Calculated properties

LiMg14Sn (space group Amm2) / PBEsol / cell volume per atom: 22.2 Å³/atom
NiAs-type chromium antimonide (space group P63/mmc), -1% [11-20] uniaxial strain / r2SCAN / calculated band gap E_g: 0.00 eV [measured: unstrained CrSb (P63/mmc): band gap = 0 eV (metallic, no gap)]
WMo2Si6 (space group C222), +1.5% biaxial strain in (010), no Poisson relaxation / PBEsol / average nearest-neighbor distance: 2.584 Å / shortest bond length from W to its first coordination sphere: 2.607 Å / longest W–X distance (X = first-shell neighbor): 2.667 Å
CrMoN2 (space group Pnnm) / LDA (remark: doubtful: the cells may differ in a second way, such as a distortion that only some of them made, so their differences needn't come from the stated change) / cell volume per atom: 8.8 Å³/atom
Zr2Br5Cl3 (space group P1), +1.2% biaxial strain in the (010) plane / LDA / cell volume per atom: 28.8 Å³/atom
Ni3In2S2 (space group R-3m), +3% uniaxial strain along [0001], other dimensions held / PBE / electronic DOS in a window of about ±0.2 eV centered on the Fermi energy: 0.521 states/eV per atom / elastic strain energy: 5.108 meV/atom / applied uniaxial stress (σ > 0 for tension): 3.196 GPa
In4Ga3As7 (space group R3m), R3m order with 29% unlike pairs / SevenNet-l3i5 (machine-learned potential) / lowest zone-center optical phonon frequency (negative if imaginary): 25.76 cm^-1
delta′-niobium nitride (space group P63/mmc), +1.6% strain along the [1-100] axis, no transverse cell relaxation / LAK / electronic DOS in a window of about ±0.2 eV centered on the Fermi energy: 0.296 states/eV per atom / avg. Fermi velocity v_F: 4.170 10⁵ m/s
WTiSi2 (space group P-6m2) / LDA / elastic constant C13: 158.6 GPa / elastic constant C33: 361.9 GPa / elastic constant C44: 148.8 GPa / Voigt-Reuss-Hill Poisson ratio ν_VRH: 0.295 / speed of sound (longitudinal, polycrystalline): 6.082 km/s / transverse wave speed c_T in a polycrystalline solid: 3.279 km/s
GaAlO3 (space group P21), -0.75% [100] uniaxial strain / HSE06@PBE / calculated band gap E_g: 5.20 eV [measured: GaAlO3 (alloy, R-3c): band gap = 6.45 eV (film, XPS energy-loss onset)]
Hf3Mo3C2N4 (space group P3m1), +1.5% biaxial strain parallel to (11-20) / r2SCAN / electronic DOS in a window of about ±0.4 eV centered on the Fermi energy: 0.390 states/eV per atom
ZrSnS4, ultrathin sheet, uniaxial ΔL/L_0 = +0.8% along the in-plane direction orthogonal to a shortest lattice vector / rev-vdW-DF2 / conduction band minimum below the vacuum level: 6.58 eV
CdZnSSe (space group Pmm2), +1.6% [001] uniaxial strain / r²SCANh / calculated direct band gap: 1.911 eV [measured: Cd0.5Zn0.5S0.5Se0.5 (wurtzite, P63mc): band gap = 2.45 eV (film, 300 K, optical transmission)]
Fe2PtNi (space group P4mm) / PBEsol / electronic DOS in a window of about ±0.4 eV centered on the Fermi energy: 0.836 states/eV per atom / degree of spin polarisation around E_F: -44.45 % / largest local magnetic moment (spin contribution): 2.757 μB
CdSn5O6, ultrathin sheet / HSE06@PBE (remark: doubtful) / conduction band minimum below the vacuum level: 3.06 eV
Ba2AuGaO4 (space group P4/mmm) / SevenNet-0 (machine-learned potential) / E_f: -1.69 eV per atom
Pb2HfTiO6 (space group P4mm) / PBE / lowest zone-center optical phonon frequency (negative if imaginary): 42.67 cm^-1 / ε_∞ (isotropic average): 6.268 / n_∞ (orientational average): 2.504 / signed birefringence (n_ε − n_ω): -0.090
Mg4SSeTe2 (space group P-42m) / PET-OMat-S+D3(BJ) (machine-learned potential) / E_f: -1.06 eV per atom
cubic germanium telluride, +3% biaxial strain parallel to (001) / PBE (remark: doubtful) / elastic strain energy: 20.10 meV/atom
Li2MnO2 (space group P-3m1), +1.5% [0001] uniaxial strain / PBE+U / largest local magnetic moment (spin contribution): 4.539 μB
wurtzite indium phosphide / PBE (remark: without LO-TO splitting) / highest phonon wavenumber at q = 0 (without LO–TO splitting): 314 cm^-1 [measured: InP (zinc blende, F-43m): highest zone-centre phonon = 305 cm⁻¹ (single crystal, 300 K, Raman scattering)]
ZrNCl (zirconium nitride chloride), ultrathin sheet, biaxial strain ε_∥ = -1.2% / r2SCAN / conduction band minimum below the vacuum level: 4.27 eV
fcc tantalum / WC / electronic DOS in a window of about ±0.2 eV centered on the Fermi energy: 1.239 states/eV per atom / avg. Fermi velocity v_F: 5.572 10⁵ m/s
TiMoN2 (space group P-3m1) / PET-OMat-S (machine-learned potential) / Voigt–Reuss–Hill shear modulus: 182.3 GPa / VRH-averaged elastic modulus E: 454.4 GPa / elastic constant C11: 478.5 GPa / elastic constant C12: 154.4 GPa / elastic constant C13: 209.0 GPa / elastic constant C33: 624.2 GPa
HfGeSi2O8 (space group I-4m2), -2% biaxial strain in the (001) plane / MACE-MPA-0 (machine-learned potential) / cell volume per atom: 10.0 Å³/atom
Pb2SrTi3O9 (space group Cmmm), P = 4 GPa / LDA / calculated direct band gap: 1.808 eV
Sn (tin) (space group P63/mmc) / TPSS / cell volume per atom: 36.1 Å³/atom [measured: Sn (I41/amd): volume = 27.06 Å³/atom (298 K, diffraction)]
MnSeTe (space group P21/c), -1.2% [001] uniaxial strain / PBEsol / a: 6.122 Å / lattice parameter b: 6.169 Å / c-axis lattice parameter: 6.161 Å / density: 7.484 g/cm³ / average nearest-neighbor distance: 2.462 Å / shortest bond length from Te to its first coordination sphere: 2.511 Å
NaLiSbNbO6 (space group R3) / SevenNet-l3i5+D3(BJ) (machine-learned potential) / E_f: -2.09 eV per atom
AuInO2 (space group R-3m), -3% strain along the [11-20] axis, no transverse cell relaxation / SCAN / electronic DOS in a window of about ±0.2 eV centered on the Fermi energy: 0.077 states/eV per atom
Nb2AsP (space group Imm2), +1.5% uniaxial strain along [001] / RPBE (remark: doubtful) / electronic DOS in a window of about ±0.2 eV centered on the Fermi energy: 0.181 states/eV per atom
rock-salt lithium chloride (space group Fm-3m) / PBE+D3(BJ) / cell volume per atom: 15.9 Å³/atom [measured: volume = 17.00 Å³/atom (diffraction)]